Within the Bethe-Salpeter equation (on r2SCAN's bands), triclinic SbI3Cl8 (space group No. 2) is found to have a total oscillator strength per unit volume of the lowest-energy bright exciton of 0.16 per nm³, an exciton singlet–triplet splitting of 518.5 meV, a BSE binding energy of the lowest singlet exciton of 0.967 eV and an E(first bright exciton) − E(S_1) of 306 meV.
Within DFT-r2SCAN, layered perovskite Sr2MoO4 (space group I4/mmm) is found to have an a* − b* of -39.
orthorhombic Li3AuS2 (space group No. 72) was studied in DFT-HSE06, where its calculated smallest direct gap equals 2.80 eV, its crystal density equals 4.56 g/cm^3 and its signed distance to the hull of all other phases (positive above) equals -6 meV per atom.
tetragonal BaAu2Bi2 (space group No. 129) was studied in r2SCAN+rVV10, where its width of the energy window where the principal components of Re ε differ in sign equals 0.00 eV, its chroma equals 5, its lightness index L* equals 77, its a* (redness/greenness) equals 1, its CIELAB b* equals 5 and its minimum ħω_p over polarizations equals 2.48 eV.
cubic Rb2AgSbCl6 (space group No. 225) was studied in r2SCAN+rVV10, where its volume equals 29.3 Å³/atom.
Within DFT-HSE06, Ca4SnS5 (space group I4/mmm) is found to have a formation enthalpy of -1.92 eV per atom.
Within r2SCAN+rVV10, monoclinic Ga(NH2)F2 (space group No. 12) is found to have a volume of 10.4 Å³/atom.
rhombohedral Ag3HS2 (space group No. 166) was studied in DFT-r2SCAN, where its formation enthalpy equals -0.10 eV per atom.
triclinic K2(ClF4)(HF2) (space group No. 2) (gap: G0W0) was studied in the Bethe-Salpeter equation (on r2SCAN's bands), where its BSE binding energy of the lowest singlet exciton equals 4.806 eV, its E(first bright exciton) − E(S_1) equals 2313 meV, its splitting between the lowest singlet and the first non-dark singlet equals 1850 meV, its total oscillator strength per unit volume of the lowest-energy bright exciton equals 0.77 per nm³, its f_osc (first bright exciton, optimal polarization) equals 2.3 per nm³ and its exciton singlet–triplet splitting equals 823.4 meV.
orthorhombic VCo2B (space group No. 62) was studied in DFT-r2SCAN, where its net magnetization equals 0.00 μB per atom.
Within DFT-r2SCAN, cubic Os2HfAl (space group No. 225) is found to have a phonon-limited resistivity at 300 K along the most conductive direction (r2SCAN) of 18.72 μΩ-cm, a resistivity anisotropy ρ_max/ρ_min (r2SCAN) of 1, a phonon-limited resistivity at 77 K from the Ziman formula (r2SCAN) of 3.05 μΩ-cm, a r2SCAN phonon-limited TCR at 300 K of 0.36 % per K, a Drude momentum relaxation time at T = 300 K calculated with r²SCAN of 10.8 fs and a Drude plasma frequency calculated with r2SCAN of 4.91 eV.
Within DFT-r2SCAN, orthorhombic ThRuSn (space group No. 62) is found to have a crystal density of 10.96 g/cm^3, a signed distance to the hull of all other phases (positive above) of 90 meV per atom, a cohesive energy E_c of 5.75 eV per atom and a N(E_F) of 0.35 per eV per atom.
Within DFT-r2SCAN, monoclinic ThHfO4 (space group No. 13) is found to have a net magnetization of 0.00 μB per atom.
tetragonal Y2MgPd2 (space group No. 127) was studied in DFT-PBEsol, where its net magnetization equals 0.00 μB per atom.
KTl2AlF6 (space group Fm-3m) was studied in DFT-r2SCAN, where its volume equals 16.2 Å³/atom.
BeAlB (space group F-43m) was studied in PBEsol, quasi-harmonic to first order, where its α_L (directional mean, 300 K, PBEsol) equals 8.9 ppm/°C, its PBEsol mean coefficient of linear thermal expansion (CLTE) between 300 and 1000 K equals 11.7 ppm/°C and its Grüneisen γ (PBEsol, 300 K) equals 1.34.
Within r2SCAN+rVV10, Zn(NH3)CN2 (space group P212121) is found to have a formation enthalpy of -0.27 eV per atom.
When LaTe (Fm-3m) is measured, the linear thermal expansion coefficient is 18 10⁻⁶/K (293 to 573 K, X-ray). rock-salt LaTe was studied in PBEsol, quasi-harmonic to first order, where its α_L (directional mean, 300 K, PBEsol) equals 10.7 ppm/°C, its PBEsol mean coefficient of linear thermal expansion (CLTE) between 300 and 1000 K equals 11.1 ppm/°C, its Grüneisen γ (PBEsol, 300 K) equals 1.54 and its (∂P/∂T)_V at 300 K from PBEsol equals 1.95 MPa/K.
Measurements on CaAlB3O7 (Cmme) find a volume of 8.51 Å³/atom (diffraction). Within DFT-r2SCAN, orthorhombic CaAlB3O7 (space group No. 67) is found to have a volume of 8.5 Å³/atom.
rhombohedral HoIn3Te4 (space group No. 166) was studied in DFT-r2SCAN, where its crystal density equals 6.55 g/cm^3, its signed distance to the hull of all other phases (positive above) equals 82 meV per atom and its N(E_F) equals 0.21 per eV per atom.
hexagonal Ra3Hg (space group No. 194) was studied in DFT-r2SCAN, where its crystal density equals 5.73 g/cm^3, its signed distance to the hull of all other phases (positive above) equals 181 meV per atom, its cohesive energy E_c equals 1.30 eV per atom and its N(E_F) equals 1.17 per eV per atom.
cubic Ti3HgN (space group No. 221) was studied in DFT-r2SCAN, where its formation enthalpy equals -0.97 eV per atom.
Within HSE06+D3, rhombohedral GaGeS (space group No. 166) is found to have a volume of 21.6 Å³/atom.
Within r2SCAN+rVV10, tetragonal LiBiSe2 (space group No. 141) is found to have a lowest optical phonon frequency of -26 1/cm and a top of the phonon spectrum at Γ with the LO–TO correction applied of 255 1/cm.
Within r2SCAN+D4, GeSF2 (space group I-4m2) is found to have a net magnetization of 0.00 μB per atom.
orthorhombic MnF4 (space group No. 33) (temperature: 300) was studied in r2SCAN+U (remark: without scattering by spins), where its largest principal value of the r2SCAN+U BTE lattice thermal conductivity tensor at 300 K equals 0.50 W m-1 K-1, its orientation-averaged κ_ph at 300 K with all elements monoisotopic (Boltzmann transport, r2SCAN with a Hubbard U correction) equals 0.45 W m-1 K-1, its r2SCAN+U phonon thermal conductivity in the a direction at 300 K from Boltzmann transport theory equals 0.47 W m-1 K-1, its b-axis κ_L at 300 K from the phonon BTE with r2SCAN+U equals 0.37 W m-1 K-1 and its κ_L along c at 300 K (r2SCAN+U, phonon BTE) equals 0.50 W m-1 K-1.
Within DFT-r2SCAN, orthorhombic Ag2Nb3TeS6 (space group No. 38) is found to have a plasma frequency anisotropy ω_p,mid/ω_p,max along the principal axes of 1, a mean interband contribution to Im ε between 800 and 2500 nm of 1.5, a mean absorption cross section per unit volume of a small sphere in water at wavelengths from 700 to 1350 nm of 1.6 μm² per μm³ and a mean absorption cross section per unit volume of a small sphere in water at wavelengths from 400 to 700 nm of 9.0 μm² per μm³.
cubic CsTlCl2 (space group No. 225) was studied in DD-r2SCANH with spin-orbit coupling, where its calculated VBM–CBM gap equals 5.70 eV.
tetragonal MoSi (space group No. 129) was studied in DFT-r2SCAN, where its crystal density equals 7.40 g/cm^3, its signed distance to the hull of all other phases (positive above) equals 57 meV per atom, its cohesive energy E_c equals 5.52 eV per atom and its N(E_F) equals 0.30 per eV per atom.
cubic PdBeAs (space group No. 216) was studied in DFT-r2SCAN, where its crystal density equals 7.37 g/cm^3, its signed distance to the hull of all other phases (positive above) equals 248 meV per atom, its cohesive energy E_c equals 3.78 eV per atom and its N(E_F) equals 0.34 per eV per atom.
Within anisotropic Eliashberg theory in PBEsol, trigonal BaLaCu2Sb2 (space group No. 164) is found to have an anisotropic Eliashberg T_c of 0.2 K.
Within DFT-PBEsol, Cr3GeC (space group Cmcm) is found to have a shear modulus of 113 GPa and a Young's modulus E of 289 GPa.